Simulation summary

InAl2B2As5 in R3m (+1.12% shear strain between [11-20] and [0001]) was studied in PET-OMat-S (machine-learned potential) (remark: without LO-TO splitting), where its ω$_{max}$(Γ) equals 613 cm-1.

cesium nitrate in Pmmn was studied in SevenNet-l3i5 (machine-learned potential), where its ΔH$_f$ equals -1.0 eV/atom. Experiment gives CsNO3 (P31) a formation enthalpy of -506.1 kJ/mol (298.15 K, National Bureau of Standards evaluation of thermochemical measurements).

Within LDA, thallium antimony telluride in R3m is found to have a ΔH$_f$ of -0.2 eV/atom.

Within r2SCAN+rVV10, Ti$_3$S$_2$Te$_4$ in P3m1 (at 6 GPa) is found to have a relative volume change of -12.05 %.

Within PET-MAD-S 1.6+D3(BJ) (machine-learned potential), AgCuGa2Te3S in Cm (+3% biaxial strain in the (001) plane) is found to have an E$_{strain}$ of 8.566 meV atom⁻¹ and a half-trace of the in-plane stress tensor (compression negative) of 1.720 GPa.

Within PBEsol, Ru$_2$Cu$_2$Co in Immm is found to have a computed band-gap energy of 0.0 eV.

ordered In$_{0.25}$Ga$_{0.25}$Al$_{0.5}$Sb in P$\bar{4}$2m was studied in SCAN0, where its computed smallest valence-to-conduction band gap at the same k-point equals 1.688 eV.

Mo$_2$RuNi in P4/mmm was studied in PET-OMat-S (machine-learned potential), where its wavenumber of the lowest-lying optical phonon at the Brillouin zone centre (negative if imaginary) equals 138.0 cm-1.

In$_2$AlN$_3$ in P3m1 (-0.5% uniaxial strain along [0001]) was studied in PBEsol, where its E$_{strain}$ equals 0.336 meV atom⁻¹ and its σ (uniaxial, tension positive) equals -1.329 GPa.

Within rigid-ion Morse (force field), ordered Sn$_{0.5}$Si$_{0.5}$O$_2$ in Cmmm (+1% biaxial strain in the (010) plane) is found to have a V/N of 10 A^3/atom.

Within HSE06, NbMoNiAl in F-43m is found to have an average DOS within approximately ±0.2 eV of the Fermi level of 0.102 states/eV per atom, a G$_{Hill}$ of 86.13 GPa, an isotropic Young's modulus in the Voigt–Reuss–Hill (VRH) scheme of 224.9 GPa, a c$_{11}$ of 313.8 GPa, a c$_{12}$ of 132.4 GPa and a c$_{44}$ of 83.23 GPa.

Within PET-OMat-S (machine-learned potential), CaAs$_2$ in P2$_1$/m is found to have a V/N of 23 A^3/atom.

Within HSE06, NbWV2Ge2 in P4mm is found to have a computed band-gap energy of 0.0 eV.

KTlCu$_4$Nb$_2$S$_8$ in Pm was studied in LDA, where its electron effective mass m* equals 0.82 m0.

Within r2SCAN+D3(BJ), ordered Hf$_{0.5}$Zr$_{0.5}$SeTe in P$\bar{3}$m1 (+0.5% biaxial strain in the (0001) plane) is found to have a V/N of 28 A^3/atom.

Within AM05, NiPd$_5$GeSi$_2$ in Amm2 (remark: doubtful: it includes the strain energy of another functional's geometry) is found to have a ΔH$_f$ of -0.7 eV/atom.

Within BEEF-vdW, ordered TlGaS$_{0.5}$Te$_{1.5}$ in P3m1 is found to have a ΔH$_f$ of -0.2 eV/atom.

TiSn$_3$SSe$_7$ in P3m1 was studied in SCAN, where its electron effective mass m* equals 0.74 m0.

Within rev-vdW-DF2, CaRh$_3$GaGe in P$\bar{6}$m2 is found to have a computed band-gap energy of 0.0 eV.

Within r²SCAN, InAl$_5$P$_3$Bi$_3$ in P3m1 is found to have a ΔH$_f$ of -0.2 eV/atom.

Within PBEsol, In$_2$Al$_5$As$_6$Sb in R3m (remark: without LO-TO splitting) is found to have an ω$_{max}$(Γ) of 362 cm-1.

Within r²SCAN, B4 magnesium selenide (+2.4% biaxial strain in the (10-10) plane, other dimensions held) is found to have an E$_{strain}$ of 9.976 meV atom⁻¹ and a half-trace of the in-plane stress tensor (compression negative) of 2.465 GPa.

Within r²SCAN, AlB2-type MgB2 in P6/mmm (+4.5% shear strain between [1-100] and [11-20]) (remark: without LO-TO splitting) is found to have an ω$_{max}$(Γ) of 708 cm-1.

Ti2TaAl3 in P2/m was studied in r²SCAN, where its V/N equals 16 A^3/atom.